* BaPtBi (P-6m2), Cs substituting for Ba, 1 in 8: SOGGA density of states within about 0.4 eV of the Fermi energy 0.579 states/eV per atom
* Ru4Ni3 (C2/m), (001) surface, 22.8 Å film: r2SCAN mean distance to the closest neighbouring atom 2.532 Å, separation of the film's two opposite outermost atomic planes 21.63 Å, minimum interatomic distance 2.504 Å
* KBiSTe (R3m, #160): r2SCAN cell parameter a 4.339 Å, c-axis lattice parameter 23.53 Å
* Ti₃Rh₂Au (P4/mmm, #123), niobium incorporated on the titanium sublattice (Nb_Ti) (next to 8 Rh and 4 Ti), sublattice concentration 1/12: r2SCAN density of states within about 0.4 eV of the Fermi energy 0.907 states/eV per atom, spin polarization P close to the Fermi level 8.44 %, maximum atom-resolved spin moment 0.737 μ_B
* Mg₁₄SiSb (P6̄m2, #187): r2SCAN cell parameter a 6.245 Å, c-axis lattice parameter 10.27 Å
* Rb₄K₈SbAsBi₂ (Imm2, #44): SCAN+rVV10 (remark: doubtful: the gap is so narrow that the bands may be inverted) harmonic average of the effective mass of holes over crystal directions 4.134 m₀
* Ca₆SiGeN₆ (R3, #146): LDA harmonic average of the effective mass of holes over crystal directions 1.139 m₀
* MgYSc₄Se₈ (R3m, #160), chlorine incorporated on the selenium sublattice (Cl_Se) (next to 1 Mg and 3 Sc), sublattice concentration 1/16: PBEsol density of states within about 0.4 eV of the Fermi energy 0.535 states/eV per atom
* LaRhGa₃ (I4mm, #107): PET-OMAD-S (machine-learned potential) elastic stiffness c44 18.84 GPa, Poisson's ratio (Voigt–Reuss–Hill average) 0.386, longitudinal sound speed in the polycrystalline material 3.855 km/s, aggregate shear-wave velocity V_S 1.661 km/s, Debye characteristic temperature from elastic data 208.7 K
* AuAlS₂ (R3̄m, #166), (112̄0) surface plane, film 12.3 angstroms in thickness: HSEsol calculated electronic band gap 2.63 eV
* CuAg₃Pb₂Te₆ (P1, #1): PBEsol formation energy per atom -0.02 eV per atom
* LiCrSe₂ (R3̄m, #166): OFR2 maximum atom-resolved spin moment 3.049 μ_B
* MgV2O4 (I41/amd): r2SCAN+rVV10 (remark: not the ground state) density of states within about 0.4 eV of the Fermi energy 0.510 states/eV per atom, spin polarization P close to the Fermi level 99.39 %, maximum atom-resolved spin moment 1.642 μ_B [experiment: ordered moment = 0.7 μB (for V, neutron diffraction)]
* γ-TeO2 (P212121), (100) surface, 4.3 Å film: HSE06 calculated E_g^dir 4.843 eV [experiment: bulk TeO2 (alpha-TeO2 (paratellurite), P41212): smallest direct gap = 3.79 eV (powder, diffuse reflectance spectroscopy)]
* Y₄RuCu₃ (P4/mmm, #123), (110) surface plane, film 4.8 angstroms in thickness: BEEF-vdW density of states within about 0.2 eV of the Fermi energy 0.860 states/eV per atom
* K₂TlVSe₄ (I4̄2m, #121), (001) surface plane, film 7.6 angstroms in thickness: HSE12 calculated E_g^dir 2.774 eV
* BaCoTaO5 (C2/c), (010) surface, 9.5 Å film: vdW-DF-C09 maximum atom-resolved spin moment 2.970 μ_B
* MgVO₃ (Cmcm, #63), ruthenium incorporated on the vanadium sublattice (Ru_V), sublattice concentration 1/6: PBEsol total spin moment m_s of the cell 7 μ_B, maximum atom-resolved spin moment 1.097 μ_B
* Ru3Rh2CoAl6 (Immm), (001) surface, 12.5 Å film: N12 workfunction 4.53 eV
* SnPb₅S₃Se₃ (Cm, #8): HSE06 strong-absorption edge at α = 10 × 10⁴ cm⁻¹ 1.738 eV, R(589 nm) 45.07 %, n(589 nm) 4.865, k (589 nm) 1.014, n(193 nm) 0.846, k (193 nm) 1.700
* UV₂O₆ (P3̄1m, #162), (112̄0) surface plane, film 9.9 angstroms in thickness: PBEsol mean distance to the closest neighbouring atom 1.912 Å, separation of the film's two opposite outermost atomic planes 9.377 Å, minimum interatomic distance 1.803 Å
* Mn₆Ga₅Al (Cmmm, #65): PBEsol density of states within about 0.4 eV of the Fermi energy 0.537 states/eV per atom, spin polarization P close to the Fermi level -31.07 %, modulus of rigidity (Hill average) 79.11 GPa, Young's modulus E in the Hill approximation 202.1 GPa, maximum atom-resolved spin moment 2.446 μ_B, Poisson's ratio (Voigt–Reuss–Hill average) 0.278
* CsRb₃Ca₂H₈ (Amm2, #38): AK13 (remark: doubtful) CBM effective mass 1.44 m₀
* Cs₂MoCl₄Br₂ (I4/mmm, #139), potassium incorporated on the cesium sublattice (K_Cs), sublattice concentration 1/8: r2SCAN cell parameter a 7.377 Å, c-axis lattice parameter 10.73 Å, average of the 12 shortest interatomic distances from the doping site 3.668 Å, relative change in volume per atom -1.423 %